According to AM05, MnCoTe₂ (Pmma, no. 51) (-3% equibiaxial strain in (001), other strain components zero) has a total magnetic moment per atom of 0.5 μ_B/atom.
According to DFT (LDA), Ag2InAlO4 (P-1) (P-1 order) has a relative energy vs. C2/m ordering of -14.12 meV per atom.
At the revPBE level, HfTi₂VO₈ (Cmm2, no. 35) (remark: doubtful) shows a density of electronic states g(E) within roughly 0.4 eV on either side of the Fermi level of 0.245 states/eV per atom and a spin polarization ratio near the Fermi energy of 97.24 %.
At the DFT-r2SCAN level, TmP (Fm-3m) shows an atomic volume of 22 Å³/atom.
At the DFT-PBE level, a sheet of BiSBr (+1.5% biaxial strain in its plane) shows an electron band mass of 0.13 m₀.
According to DFT (LDA), a sheet of Al2TeSe (-1% biaxial strain in its plane) has an ionization potential (IP) of 5.6 eV.
According to DFT-HSE06, GaAlN2 (Pmc21) (-1% uniaxial strain along [010]) has a calculated band-gap energy of 4.4 eV.
According to DFT-PBE, LaYAl2O6 (R32) has an atomic volume of 11 Å³/atom.
According to DFT-r2SCAN, NiAl₂ (P3̄m1, no. 164) ((0001) biaxial strain, ε = +1.5%) has a lattice parameter a of 2.811 Å, a unit cell dimension c of 6.024 Å, a D_calc of 4.537 g/cm^3, an avg. NN distance rNN of 2.461 Å, a d_min(Al–first shell) of 2.461 Å and a longest Al–X distance (X = first-shell neighbor) of 2.461 Å.
According to DFT-PBEsol, TaBSi2 (P3m1) has a ΔEf of 0.0 eV per atom.
According to DFT-PBE, hafnium zirconate (HfZrO₄) (P2₁, no. 4) has a d_min(Hf–first shell) of 2.045 Å and a longest Hf–X distance (X = first-shell neighbor) of 2.264 Å.
At the DFT-r2SCAN level, ZnTiPt2 (Fm-3m) shows a ΔEf of -0.8 eV per atom.
At the revTPSS level, LuNbO4 (P-4m2) shows a harmonic average of the effective mass of holes over crystal directions of 1.237 m₀.
At the DFT-PBEsol level, Zr₅Al₂C₃ (R3̄m, no. 166) (under uniaxial strain of +1.5% in the [112̄0] direction) shows a density of electronic states g(E) within roughly 0.2 eV on either side of the Fermi level of 0.299 states/eV per atom, a strain energy per atom of 3.008 meV per atom and a uniaxial tensile stress (negative in compression) of 3.943 GPa.
According to DFT-PBEsol, Co₂Ni₃Si₁₀ (I4/mmm, no. 139) has a ΔEf of -0.5 eV per atom.
According to DFT-PBEsol, Li2TaNbO6 (R-3) (-1% biaxial strain in the (0001) plane) has a lattice parameter a of 5.110 Å, a unit cell dimension c of 13.82 Å, a D_calc of 6.114 g/cm^3, an avg. NN distance rNN of 1.965 Å, a d_min(Ta–first shell) of 1.981 Å and a longest Ta–X distance (X = first-shell neighbor) of 1.981 Å.
At the optB86b-vdW level, rock-salt TaC (Fm-3m) shows an elastic modulus C44 of 178.3 GPa, a νH of 0.228, a longitudinal sound speed in the polycrystalline material of 6.630 km s⁻¹, a transverse acoustic velocity vT in polycrystalline form of 3.937 km s⁻¹ and a θD from elastic constants of 581.2 K. In the lab, it shows a C44 of 153 GPa (B1, single crystal, ultrasonics), a Poisson's ratio of 0.24 (face centered cubic) and a Debye temperature of 573 K (from elastic constants, per gram-atom basis, average or preferred value).
According to DFT (LDA), CaF2-type nickel disilicide has a density of electronic states g(E) within roughly 0.2 eV on either side of the Fermi level of 0.287 states/eV per atom and an average Fermi velocity of 6.776 10⁵ m/s.
At the DFT-PBE level, Zn₃O₂Te (Imm2, no. 44) shows a ΔEf of -0.9 eV per atom.
According to rev-vdW-DF2, H2O (P42nm) has an atomic volume of 6 Å³/atom. Experimentally, H2O (R-3) has a volume of 8.32 Å³/atom (diffraction).
According to DFT-PBE, lanthanum yttriate (LaYO₃) (P3m1, no. 156) (under uniaxial strain of -1.2% in the [11̄00] direction) has a calculated band-gap energy of 4.0 eV.
According to RPBE, InAlN₂ (Cm, no. 8) (under uniaxial strain of +3% in the [100] direction) has an electron band mass of 0.14 m₀.
According to PET-MAD-S 1.6 (machine-learned potential), Ge7Si3 (R3m) (-3% biaxial strain in the (0001) plane) has a strain energy per atom of 21.84 meV per atom and an average in-plane normal stress (+ tensile, − compressive) of -5.604 GPa.
According to r2SCAN+rVV10, SnGeSiO₆ (P2, no. 3) has a calculated smallest valence-to-conduction band gap at the same k-point of 3.550 eV.